When the (110) surface of tetragonal MnPt4Ni5 (space group P4/m) (8.4 Å film) is calculated with DFT-PBEsol, the WF is 5.0 eV.
When the (010) surface of PdSe2 (space group Pa-3) (15.0 Å film) is calculated with DFT-HSE06 (remark: doubtful: it includes the strain energy of another functional's geometry), the surface energy is 0.0 J/m2.
When a 2D sheet of triclinic Sb2SeTe2 (space group P-1) (2 layers) is calculated with r2SCAN+D3(BJ), the conduction band minimum below the vacuum level is 4.4 eV.
When Ag3BiSe4 (space group C2/m) is calculated with vdW-DF-cx, the average DOS within approximately ±0.4 eV of the Fermi level is 0.398 states/eV per atom.
We ran r2SCAN+SOC on a gallium-for-tin substitution in trigonal Ba3LaSn2O9 (space group P-3m1) (1 in 4) and found that its average DOS within approximately ±0.4 eV of the Fermi level is 0.709 states/eV per atom.
When tetragonal Fe5Sb4 (space group I4/m) is calculated with DFT-PBEsol, the average DOS within approximately ±0.2 eV of the Fermi level is 0.847 states/eV per atom, the electron spin polarization in an energy window around E_F is -44.47 %, the modulus of rigidity (Hill average) is 35.52 GPa, the isotropic Young's modulus in the Voigt–Reuss–Hill (VRH) scheme is 94.68 GPa, the elastic modulus C11 is 134.5 GPa and the elastic modulus C12 is 98.47 GPa.
When the (001) surface of rock salt NpN (14.4 Å film) is calculated with DFT (LDA), the average DOS within approximately ±0.2 eV of the Fermi level is 2.413 states/eV per atom and the electron spin polarization in an energy window around E_F is 78.12 %.
We ran mBEEF on tetragonal Mg2TiAu3 (space group P4/mmm) and found that its magnetization M is 0.2 μB/atom.
When rhombohedral Sc2Pd4ZnIn (space group R-3m) is calculated with DFT-PBEsol, the bulk elastic modulus is 138 GPa.
We ran DFT-PBEsol on monoclinic Co3GaAlIn2 (space group C2/m) and found that its average DOS within approximately ±0.4 eV of the Fermi level is 0.606 states/eV per atom, its electron spin polarization in an energy window around E_F is -2.20 %, its max. atomic spin moment m_s is 0.351 μB and its ΔE_mix vs. R-3m Co3GaAl3 and R-3m Co3GaIn3 is 36.31 meV per atom.
When a neutral barium monovacancy (next to 5 Ag and 2 Ga) in orthorhombic Ba4Ag3Ga (space group Pmm2) (32-atom cell, from the pure elements) is calculated with r2SCAN+D3(BJ)-ATM+SOC, the defect formation energy is 1.9 eV.
We ran PET-MAD-S 1.6 (machine-learned potential) on orthorhombic Be2HgZnSeTe3 (space group Pmm2) and found that its aggregate shear-wave velocity V_S is 2.144 km/s and its Debye temperature Θ_D from the average sound velocity is 241.1 K.
When orthorhombic CuInS2 (space group Pna2_1) is calculated with DFT-PBEsol, the bulk elastic modulus is 75 GPa. When CuInS2 (I-42d) is measured, the bulk modulus is 75 GPa.
When tetragonal MgLa2Ge2 (space group P4/mbm) is calculated with mBEEF, the average DOS within approximately ±0.4 eV of the Fermi level is 0.337 states/eV per atom.
When a nickel-for-gold substitution in hexagonal V4AuC3 (space group P6_3/mmc) (12.5% Ni) is calculated with DFT (LDA), the average DOS within approximately ±0.4 eV of the Fermi level is 0.600 states/eV per atom.
We ran PBEsol+DMFT on a manganese-for-iron substitution in cubic FeCo7 (space group Fm-3m) (1 in 4) and found that its largest persistent d-electron local moment in the paramagnet is 2.300 μB and its largest instantaneous d-shell magnetic moment is 2.912 μB.
We ran optPBE-vdW on an arsenic-for-silicon substitution (site 3 of 3) in orthorhombic Ca2RhPt3Si4 (space group C222) (1 in 12) and found that its average DOS within approximately ±0.4 eV of the Fermi level is 0.406 states/eV per atom.
We ran DFT (LDA) on the (10-11) surface of rhombohedral Cu6Zn (space group R-3) (8.5 Å film) and found that its WF is 4.7 eV.
When Ca4Sn2S3O5 (space group Pm) is calculated with DFT-PBEsol, the formation enthalpy is -2.1 eV per atom.
We ran DFT-r2SCAN on a carbon-for-nitrogen substitution (site 2 of 5) in orthorhombic Zr3Ti5N8 (space group F222) (1 in 16) and found that its energy of substitution is 1.5 eV.
We ran HISS on an indium-for-palladium substitution (site 1 of 3) in tetragonal La2Pd4Ge3Si (space group P-4m2) (1 in 16) and found that its average DOS within approximately ±0.4 eV of the Fermi level is 0.335 states/eV per atom.
When the (110) surface of cubic PtCu2Al (space group F-43m) (4.2 Å film) is calculated with DFT-r2SCAN (remark: doubtful), the average DOS within approximately ±0.2 eV of the Fermi level is 0.370 states/eV per atom.
When a molybdenum-for-phosphorus substitution in chalcopyrite-type CuPN2 (10% Mo) is calculated with DFT-HSE06, the calculated largest E_g near the Fermi energy is 1.884 eV, the calculated highest occupied to lowest unoccupied eigenvalue gap is 1.884 eV and the total spin moment per cell is 1 μB.
We ran WC on monoclinic BaAl4O7 (space group C2/c) (remark: doubtful: it includes the strain energy of another functional's geometry) and found that its formation enthalpy is -3.1 eV per atom.
When tetragonal Ba4AgIn (space group P4/mmm) is calculated with DFT-PBEsol, the lowest zone-centre optic mode frequency (negative when imaginary) is 22.80 cm-1.
When a phosphorus-for-oxygen substitution (next to 1 Fe and 3 Ti) in orthorhombic FeTi2O5 (space group Cmcm) (1 in 30) is calculated with DFT-HSE06 (remark: doubtful), the calculated largest E_g near the Fermi energy is 0.923 eV.
We ran DFT-PBEsol on the (10-10) surface of hexagonal MgLaPd (space group P-62m) (6.6 Å film) and found that its WF is 2.8 eV.
When a gallium-for-lead substitution in tetragonal PbTiO3 (space group P4mm) (25% Ga) is calculated with DFT-r2SCAN (remark: doubtful: two programs disagree under PBEsol), the max. atomic spin moment m_s is 0.392 μB.
When the (010) surface of monoclinic Ba2GeNAs (space group P2_1/m) (10.4 Å film) is calculated with DFT-HSE06, the conduction band minimum below the vacuum level is 2.4 eV.
When a neutral silver monovacancy (next to 2 Ag, 4 Cu, 2 Ni and 4 Sn) in monoclinic Ag2Cu3NiSn2 (space group Pm) (32-atom cell) is calculated with DFT-HSE06, the average DOS within approximately ±0.4 eV of the Fermi level is 0.292 states/eV per atom.
When a sheet of VTe2 (space group R3m) (4 layers) is calculated with vdW-DF2, the average DOS within approximately ±0.2 eV of the Fermi level is 0.331 states/eV per atom, the electron spin polarization in an energy window around E_F is -50.58 % and the max. atomic spin moment m_s is 0.961 μB.
We ran SCAN+rVV10 on a gold-for-palladium substitution in hexagonal MgHfPd2 (space group P6_3/mmc) (1 in 16) (remark: doubtful: it includes the strain energy of another functional's geometry) and found that its energy of substitution is -0.1 eV.